Simulation summary

Calculations on Ti2Ta [Fd-3m] with r²SCAN (remark: doubtful: it includes the strain energy of another functional's geometry) yield a formation enthalpy of 0.2 eV atom⁻¹. With PBEsol, we obtain for NaTl2SbO4 [I-4] a calculated band gap of 1.9 eV. Calculations on Rh7Al [Fm-3m] with N12 yield a density of electronic states g(E) within roughly 0.2 eV on either side of the Fermi level of 1.035 states/eV per atom. Calculations on GaAlIn2P2As2 [Ima2] with PBEsol yield a V/N of 24 Å³ per atom. Calculations on AlGaIn2P4 [R3m] (ε_biax = -1.6% in the (0001) plane) with PBEsol yield an effective mass of electrons of 0.11 mₑ. Calculations on VCrMnGe [F-43m] with LDA yield a magnetization M of 0.0 Bohr magnetons per atom. With HSE06+D3(BJ), we obtain for C22H12Se4 [P-1] (using the C22H12S4 cell parameters) (remark: doubtful: the cell isn't fully relaxed) a calculated band gap of 2.1 eV. Calculations on MgHF [P4/nmm] with PBEsol yield a formation enthalpy of -1.8 eV atom⁻¹. With r²SCAN, we obtain for GaPt2Cr [P4/mmm] a S-wave velocity of the polycrystalline material of 2.421 km/s and a Debye temperature (elastic) of 328.5 K. Calculations on a 2D sheet of AgSbGa2S5 (under an in-plane biaxial strain of -1%) with PBEsol yield a calculated band gap of 0.0 eV. With r²SCAN, we obtain for rock-salt TiC (remark: without LO-TO splitting) a highest phonon wavenumber at q = 0 (without LO–TO splitting) of 509 1/cm. Calculations on Sn2Pb5S7 [Immm] with r²SCAN (remark: doubtful: the gap is so narrow that the bands may be inverted) yield an effective mass of electrons of 0.12 mₑ. With SOGGA11, we obtain for AlNiCoNb [F-43m] (ε_biax = -1.5% in the (001) plane) a magnetization M of 0.2 Bohr magnetons per atom. Calculations on rutile-type TaO2 ((110) biaxial strain, ε∥ = -3.6%, ε⊥ = 0) with TPSS yield a density of electronic states g(E) within roughly 0.2 eV on either side of the Fermi level of 0.328 states/eV per atom. With r2SCAN+D3(BJ), we obtain for VCl3 [C2/m] a V/N of 23 Å³ per atom. Experiment gives VCl3 (R-3) a volume of 22.62 Å³/atom (diffraction). Calculations on LiNbO3-type ZnGeO3 (at a pressure of 3 GPa) with HSE06 yield a calculated minimum direct band gap of 3.862 eV and a hole effective mass mh* harmonically averaged over directions of 2.748 mₑ.